Calculated properties

Formula	Space group	System	Method	Remark	Result	expt.
MoW3N4	Pmn21, No. 31	neutral N vacancy (next to 1 Mo and 5 W), cell size N_atoms = 32	HSE06	-	density of electronic states g(E) within roughly 0.4 eV on either side of the Fermi level 0.379 states/eV per atom	-
SrYCr2O8	I-4m2	-	r2SCAN+rVV10	-	density of electronic states g(E) within roughly 0.4 eV on either side of the Fermi level 0.363 states/eV per atom; spin polarization near EF 95.90 %; maximum site-projected spin moment 0.481 Bohr magnetons	-
MnFe2PtCo2	P2/m	-	rMS-RPBEl	-	density of electronic states g(E) within roughly 0.4 eV on either side of the Fermi level 0.619 states/eV per atom; spin polarization near EF -49.19 %; maximum site-projected spin moment 3.706 Bohr magnetons	-
PtMn3	Pm-3m, No. 221	-	MVS	-	density of electronic states g(E) within roughly 0.4 eV on either side of the Fermi level 0.896 states/eV per atom; spin polarization near EF -3.43 %; maximum site-projected spin moment 3.390 Bohr magnetons	ordered moment = 3 μB (for Mn, give or take 0.3, at 77 K, by neutron diffraction, on a powder)
Heusler AlCo2Ti	-	-	r²SCAN	-	density of electronic states g(E) within roughly 0.4 eV on either side of the Fermi level 0.350 states/eV per atom; spin polarization near EF 85.14 %; maximum site-projected spin moment 0.807 Bohr magnetons	ordered moment = 0.35 μB (for Co)
Ti4PbZnN2	P-6m2, No. 187	In replacing Ti (site 2 of 2), sublattice concentration 1/16	HSE06	-	density of electronic states g(E) within roughly 0.4 eV on either side of the Fermi level 0.403 states/eV per atom	-
Nb2CoPt	P4/mmm	neutral Co vacancy, 32-atom cell	TM	-	density of electronic states g(E) within roughly 0.4 eV on either side of the Fermi level 0.844 states/eV per atom; spin polarization near EF -0.34 %; net magnetic moment of the simulation cell (spin only) 1.678 Bohr magnetons; maximum site-projected spin moment 1.043 Bohr magnetons	-
TaMo3Se6Te2	P1	neutral Mo interstitial, 24-atom cell	HSE12s	doubtful: the cells may differ in a second way, such as a distortion that only some of them made, so their differences needn't come from the stated change	density of electronic states g(E) within roughly 0.4 eV on either side of the Fermi level 0.147 states/eV per atom	-